First-principles data

compound; space group; case; functional; result; measured
tetragonal barium metatitanate; -; -; DFT (PBE); "a-axis lattice constant 3.996 Å; unit cell dimension c 4.227 Å; ρ_calc 5.736 g/cc; ⟨d_NN⟩ 2.093 Å; average nearest-neighbor distance around Ba (CN = 4) 2.820 Å"; a = 3.999, c = 4.039 Å (tetragonal perovskite, powder XRD), density = 6.02 g/cm³ (tetragonal, calculated from crystal structure)
elemental bismuth; -; slab cut parallel to the (11-20) plane, about 9 Å thick; DFT (PBE); "a-axis lattice constant 4.827 Å; cell parameter along the b axis 7.936 Å; ⟨d_NN⟩ 3.065 Å; distance between the outermost atomic planes 6.702 Å"; -
zinc tantalate; C2, monoclinic; -; DFT (PBEsol); "a-axis lattice constant 9.928 Å; cell parameter along the b axis 3.853 Å; unit cell dimension c 6.284 Å; ρ_calc 7.800 g/cc; ⟨d_NN⟩ 1.884 Å; β angle of the conventional unit cell 112.0 °"; -
ordered In0.5Ga0.5P; P3m1, trigonal; -; DFT (PBEsol); "a-axis lattice constant 3.986 Å; unit cell dimension c 6.593 Å"; -
molybdenum monophosphide; Amm2, orthorhombic; under +2% of biaxial strain in the (10-10) plane; DFT (PBE); "a-axis lattice constant 3.259 Å; cell parameter along the b axis 3.306 Å; unit cell dimension c 5.530 Å"; -
Al1 As4 In4 Sb1; Cm, monoclinic; -; DFT (PBEsol); "a-axis lattice constant 7.487 Å; cell parameter along the b axis 4.323 Å; unit cell dimension c 17.75 Å"; -
HfTi2TaSi8; Pm; -; DFT (PBE); "a-axis lattice constant 7.163 Å; cell parameter along the b axis 3.604 Å; unit cell dimension c 7.209 Å"; -
wurtzite gallium mononitride; -; under +1% of biaxial strain in the (0001) plane; DFT (PBEsol); "a-axis lattice constant 3.213 Å; unit cell dimension c 5.159 Å"; GaN (wurtzite, P63mc): a = 3.189, c = 5.186 Å (single crystal, 5e+19 carriers per cm³, 298 K, high-pressure grown platelets)